[PBE] tetragonal germania(0 0 1), film thickness 4.3 Å: CBM depth below vacuum = 6.2 eV
[r2SCAN] InGaPSb(11-20) (P3m1, No. 156), film thickness 4.3 Å: CBM depth below vacuum = 3.8 eV
[HSE06@PBE] rock-salt MgS (Fm-3m), (110) surface, 20.1 Å film: CBM depth below vacuum = 2.9 eV
[AM05] CdHg4Se5 (I-4m2), (100) surface, 6.6 Å film: CBM depth below vacuum = 4.3 eV
[r2SCAN+D4] monoclinic indium monoselenide (C2/m, No. 12), sheet, 1-layer slab: CBM depth below vacuum = 3.6 eV [measured: InSe (layered, R3m): electron affinity 4.45 eV (few layers)]
[PBEsol] silicon phosphide (SiP), sheet: CBM depth below vacuum = 4.0 eV
[PBEsol] ZnS, (110) film, about 10 Å thick: CBM depth below vacuum = 3.6 eV
[HSE06] ZnHgSeTe(11-20) (R3m, No. 160), film thickness 4.3 Å: CBM depth below vacuum = 3.4 eV
[PBE+D3(BJ)] In2PAs (R3m), (11-20) surface, 8.5 Å film: CBM depth below vacuum = 3.8 eV
[PBE] MgZnSe2(10-10) (P63mc, No. 186), film thickness 3.6 Å: CBM depth below vacuum = 3.5 eV
[vdW-DF-C09] TaNbO5(0 1 0) (Cm, No. 8), film thickness 3.8 Å: CBM depth below vacuum = 3.9 eV
[PBE] alpha-cristobalite silicon dioxide(0 0 1), film thickness 8.9 Å: CBM depth below vacuum = 4.6 eV [measured: SiO2 (amorphous): electron affinity 0.9 eV (298 K)]